ordered AuTa0.5Nb0.5S3 (Pmc2_1)
functional: MACE-MPA-0 (machine-learned potential)
remark: doubtful: it relaxed to a cell whose proportions differ from the given one's by over 8%
formation energy from the elements: -0.57 eV/atom

TiVO4 (Cmmm), +2% biaxial strain in the (001) plane
functional: DFT-PBE
remark: doubtful: the average over energy may be far from the value at the Fermi level itself, and can even change the other way
density of states within about 0.2 eV of the Fermi energy: 0.444 states/eV per atom

As2TaW (Pmm2), [001] axis strained uniaxially by -1%
functional: DFT-PBEsol
maximum distance from Ta to its first-shell neighbors: 2.581 Å
average lateral strain: 0.271 %

RhCu3 (Cmmm)
functional: PET-OMat-S (machine-learned potential)
remark: without LO-TO splitting
highest optical phonon frequency at Γ: 263 cm-1

Mn2AlSb (P21)
functional: DFT-PBE
distance from manganese to the closest atom in its first coordination shell: 2.514 Å
maximum distance from Mn to its first-shell neighbors: 3.129 Å

Cl3HgK (Pm-3m)
functional: WC
density of states within about 0.2 eV of the Fermi energy: 0.093 states/eV per atom

nitratine (NaNO3) (R-3c), at 2 GPa
functional: DFT-PBEsol
calculated minimum direct energy gap: 3.317 eV

Mn2PtPd (Pmmm)
functional: PET-OMat-S (machine-learned potential)
remark: doubtful: it relaxed to a cell whose proportions differ from the given one's by over 8%
Hill shear modulus: 50.33 GPa
polycrystalline Young's modulus (Hill): 132.6 GPa

barium iron niobate (P4/mmm), +3% equibiaxial strain in (001)
functional: CHGNet 0.3.0 (machine-learned potential)
volume: 14.5 Å³ per atom

ordered W0.5Mo0.5Te2 (P2_1/m), [100] axis strained uniaxially by +3%
functional: PBE+D3(BJ)
lattice parameter along the a axis: 6.485 Å
unit cell dimension b: 3.455 Å
lattice constant c: 13.29 Å
crystallographic density D_x: 8.842 g/cc
average nearest-neighbor distance ⟨d_NN⟩: 2.736 Å
distance from molybdenum to the closest atom in its first coordination shell: 2.699 Å

C2Cr3Mn3Zn2 (P4mm)
functional: revPBE
remark: doubtful: it includes the strain energy of another functional's geometry
formation energy from the elements: 0.00 eV/atom

ordered Sn0.2Si0.3Ge0.5 (C2), [100] axis strained uniaxially by -2%
functional: DFT-PBEsol
volume: 23.5 Å³ per atom

Al4NP3 (Amm2)
functional: DFT-HSE06
calculated band gap: 0.42 eV

Nb2Se5 (Pmm2)
functional: MACE-MPA-0 (machine-learned potential)
remark: without LO-TO splitting
highest optical phonon frequency at Γ: 215 cm-1

F7K2Mn2Rb (I4/mmm), +1.5% equibiaxial strain in (001)
functional: DFT-PBE
remark: not the ground state
out-of-plane strain ε_⊥ for the (001) orientation: -1.199 %

ordered AlSe0.75S0.25 (P3m1), +2.4% equibiaxial strain in (0001)
functional: DFT-HSE06
calculated band gap: 1.69 eV

collapsed tetragonal Ca122 (I4/mmm)
functional: WC
formation energy from the elements: -0.58 eV/atom

ordered Mg0.75Cd0.25GeO2 (Pm)
functional: DFT-r2SCAN
remark: doubtful
hole effective mass m_h* harmonically averaged over directions: 1.901 m_e

cubic perovskite CaMoO3 (Pm-3m)
functional: DFT-r2SCAN
K_0: 207 GPa

SnGe2N4 (Imma)
functional: PET-MAD-S 1.6 (machine-learned potential)
K_0: 212 GPa

MgCdHg3Te5 (Imm2)
functional: DFT-PBEsol
K_0: 40 GPa

SiV (Cmmm)
functional: DFT-PBE
remark: without LO-TO splitting
highest optical phonon frequency at Γ: 420 cm-1

rocksalt cesium fluoride
functional: PET-OMAD-S (machine-learned potential)
volume: 26.3 Å³ per atom
expt.: volume = 27.11 Å³/atom (diffraction)

Fe11VY (Imm2)
functional: DFT-PBE
net spin moment: 1.56 Bohr magnetons per atom

Al4Ni15Ti (P4/mmm)
functional: DFT-PBEsol
remark: doubtful
density of states within about 0.4 eV of the Fermi energy: 0.793 states/eV per atom

CoFe4Ni4Pt (Pm), +1.5% equibiaxial strain in (001)
functional: MACE-MPA-0 (machine-learned potential)
energy difference ΔE with respect to the unstrained lattice: 5.959 meV atom⁻¹
half-trace of the in-plane stress tensor (compression negative): 5.115 GPa

WC-type HfS (P-6m2)
functional: DFT (LDA)
K_0: 182 GPa

ordered Cd0.8Hg0.2Se (I-4)
functional: DFT-r2SCAN
calculated minimum direct energy gap: 0.737 eV

ordered Si0.5Ge0.5 (Pmma), under +3.6% shear between [010] and [100]
functional: Tersoff (force field)
energy difference ΔE with respect to the unstrained lattice: 3.556 meV atom⁻¹
shear stress component: 1.482 GPa

AuCuPdSn (P3m1)
functional: PET-OMat-S (machine-learned potential)
remark: without LO-TO splitting
highest optical phonon frequency at Γ: 224 cm-1

NbS5Ta (Imma)
functional: DFT-PBE
volume: 24.9 Å³ per atom

ordered GaP0.5As0.5 (Cm)
functional: DFT-r2SCAN
hole effective mass m_h* harmonically averaged over directions: 0.164 m_e